DFT results

Formula  Space group  System  Functional  Volume [Å³ per atom]  experiment
monoclinic MgBe8P6  P21/m  -  r2SCAN  13.6  -
monoclinic CoAl2Ge  C2/m  non-spin-polarized  r2SCAN  14.6  -
hexagonal RhSb  P63/mmc  non-spin-polarized  r2SCAN+rVV10  19.0  RhSb (Pnma): volume = 18.23 Å³/atom (diffraction)
trigonal CuPtSe2  P3m1  -  r2SCAN+rVV10  20.5  -
trigonal Sc2HfN  P3m1  -  r2SCAN  17.2  -
tetragonal PdHg2  P4/mmm  -  r2SCAN+rVV10  21.7  -
monoclinic BaGeO2(SO4)  P21  -  r2SCAN+rVV10  13.6  -
ReCoCu2AuGe  I4/mmm  -  r2SCAN  13.6  -
triclinic Mn2Au3Sb3  P-1  -  r2SCAN+rVV10  21.9  -
triclinic IrV2O7  P-1  -  r2SCAN+rVV10  16.9  -
rhombohedral Ac2InWO3N3  R3  -  r2SCAN  14.2  -
tetragonal RuSi2O6  P42/mnm  -  r2SCAN  8.7  -